First-principles data

Crystal & Symmetry & Case & Method & Remark & Magnetic moment [μ_B/atom] & experiment \\
\hline
LiGaMn$_{2}$O$_{6}$ & R3 & antiferromagnetic order between adjacent (0001) planes & PBEsol+SOC & - & 0.0 & - \\
CeFe2Zn3 & P6/mmm, No. 191 & - & r2SCAN & doubtful & 0.0 & - \\
Hf$_{2}$FeN & P6$_{3}$/mmc & - & LDA (VWN) & - & 0.2 & - \\
Rh$_{5}$PtNi$_{4}$ & P3m1 & -1.2% axial strain in the [0001] direction & r2SCAN & - & 0.7 & - \\
FeCo$_{3}$Pd$_{4}$Ni$_{6}$ & Pm & - & r2SCAN+rVV10 & - & 1.0 & - \\
CoAl & P2$_{1}$3 & at the lattice parameters of PtAl & HSE06 & - & 0.8 & - \\
Pb$_{2}$FeTaO$_{6}$ & Pmm2 & - & mBEEF & not the ground state & 0.5 & - \\
C$_{16}$Co$_{2}$F$_{24}$Se$_{8}$ & P$\bar{1}$ & - & LDA & - & 0.0 & - \\
CuFeO$_{2}$ & P6$_{3}$/mmc & spin spiral, turn angle 90° & PBEsol & - & 0.0 & CuFeO2 (delafossite, rhombohedral, R-3m): saturation moment per atom = 1.25 μB (powder, in a saturating field, 8 K, pulsed-field magnetization) \\
MnCdAl$_{2}$ & I4/mmm & - & PBEsol & - & 0.0 & - \\
FeCoB2 & P21/m & P21/m order with 40% unlike pairs & PBEsol & - & 0.2 & - \\
Rb2LiMnH6 & P-3m1 & - & CAM-B3LYP & - & 0.2 & - \\